Computed values

Al4As5Ga4P3 (space group Pm) (uniaxial strain ε = +0.8% along [010]) was studied in PET-OMat-S (machine-learned potential), where its V/N equals 22.7 A^3/atom. orthorhombic CsPbBr3 (space group Pnma) (-1% uniaxial strain along [100]) was studied in MACE-MPA-0+D3(BJ) (machine-learned potential), where its V/N equals 37.7 A^3/atom. In the lab, unstrained CsPbBr3 (Pnma) shows a volume of 39.83 Å³/atom (diffraction). GeSn7 (space group P-43m) (uniaxial strain ε = -0.8% along [110]) was studied in DFT (r2SCAN), where its V/N equals 33.5 A^3/atom. Within DFT-PBEsol, AuPdSnTi (space group F-43m) (at 15 GPa) is found to have a V/N of 15.8 A^3/atom. Within MACE-MPA-0 (machine-learned potential), Al2NP (space group R3m) (uniaxial strain ε = -2% along [1-100]) is found to have a V/N of 15.0 A^3/atom. Within DFT (LDA), CdPb3S6Sn2 (space group P4mm) (at 0.5 GPa) is found to have a V/N of 23.1 A^3/atom. Within DFT-PBEsol, GaIn2N5Sc2 (space group R3m) (uniaxial strain ε = +3% along [0001]) is found to have a V/N of 11.6 A^3/atom. Within CHGNet 0.3.0 (machine-learned potential), Nb3N5 (space group Cmcm) is found to have a V/N of 13.3 A^3/atom. Co2Ge2La (space group I4/mmm) was studied in DFT-PBEsol, where its V/N equals 16.5 A^3/atom. Within PET-MAD-S 1.6 (machine-learned potential), CaBe2Ge2-type Ir2LaSi2 (uniaxial strain ε = +2% along [001]) is found to have a V/N of 17.8 A^3/atom. As measured, unstrained Ir2LaSi2 (I4/mmm) has a volume of 17.18 Å³/atom (diffraction). Within DFT-PBEsol, Ir3Ru4 (space group P3m1) (uniaxial strain ε = -1.5% along [11-20]) is found to have a V/N of 13.5 A^3/atom. Within DFT-PBEsol, GeO4Ti (space group P6_3mc) is found to have a V/N of 22.6 A^3/atom. Ba2MnMoO6 (space group Fm-3m) (+1.5% (001) biaxial strain) was studied in MACE-MPA-0+D3(BJ) (machine-learned potential), where its V/N equals 14.4 A^3/atom. Measurements on unstrained Ba2MnMoO6 (Fm-3m) find a volume of 13.62 Å³/atom (diffraction). KScPb2Se6 (space group Amm2) was studied in DFT-PBEsol, where its V/N equals 32.4 A^3/atom. C6Cd (space group P6/mmm) (at 4.5 GPa) was studied in DFT-PBE, where its V/N equals 13.6 A^3/atom. SmNiCd4 (space group Cmcm) was studied in DFT-PBE, where its V/N equals 22.1 A^3/atom. Within PBE+D3(BJ), SSe6TeZr4 (space group P3m1) is found to have a V/N of 24.5 A^3/atom. tetragonal PbTiO3 (space group P4mm) (+1.6% biaxial strain in the (001) plane) was studied in DFT-PBEsol, where its V/N equals 12.5 A^3/atom. In experiments on unstrained PbTiO3 (P4mm), the volume is 12.63 Å³/atom (diffraction). Within DFT-PBE, L10 NiPt (space group P4/mmm) is found to have a V/N of 13.4 A^3/atom. NiSe (space group P42/mmc) (+1.5% uniaxial strain along [001]) was studied in DFT (r2SCAN), where its V/N equals 18.5 A^3/atom. Measurements on unstrained NiSe (P63/mmc) find a volume of 15.55 Å³/atom (diffraction). H2KLiO2 (space group Pm) (-1% (100) biaxial strain) was studied in SevenNet-l3i5 (machine-learned potential), where its V/N equals 13.2 A^3/atom. Within revPBE, GaAl2N3 (space group P3m1) is found to have a V/N of 11.2 A^3/atom. AgAsSe2 (space group R-3m) (at 1 GPa) was studied in DFT-PBEsol, where its V/N equals 20.3 A^3/atom. When AgAsSe2 (R-3m) at ambient pressure is measured, the volume is 22.54 Å³/atom (diffraction). Within PET-OMat-S (machine-learned potential), Ge5N8Si (space group Pm) is found to have a V/N of 12.3 A^3/atom. C6MoTa5 (space group Cmmm) was studied in WC, where its V/N equals 10.9 A^3/atom. Within SCAN, HgMg3O4 (space group Cmmm) (-0.75% (100) biaxial strain) is found to have a V/N of 10.6 A^3/atom. Within DFT-PBEsol, GeN2Zn (space group R3m) is found to have a V/N of 11.5 A^3/atom. When GeN2Zn (Pna21) is measured, the volume is 11.40 Å³/atom (diffraction). Cu2Sc (space group I4/mmm) (+0.8% (001) biaxial strain) was studied in PBE+rVV10L, where its V/N equals 15.2 A^3/atom. Within DFT-PBEsol, 21R-CSi (+0.8% (0001) biaxial strain) is found to have a V/N of 10.5 A^3/atom. Experimentally, unstrained CSi (P3m1) has a volume of 10.35 Å³/atom (diffraction). Within MACE-MPA-0 (machine-learned potential), IrO8Ru3 (space group Cmmm) (+2% (010) biaxial strain) is found to have a V/N of 11.3 A^3/atom. GeHfO4 (space group Cmmm) (-1.5% (001) biaxial strain) was studied in SevenNet-l3i5 (machine-learned potential), where its V/N equals 11.0 A^3/atom. When unstrained GeHfO4 (I41/a) is measured, the volume is 10.34 Å³/atom (diffraction). BiSbSe3 (space group R3m) (uniaxial strain ε = -1% along [11-20]) was studied in MACE-MPA-0+D3(BJ) (machine-learned potential), where its V/N equals 27.2 A^3/atom.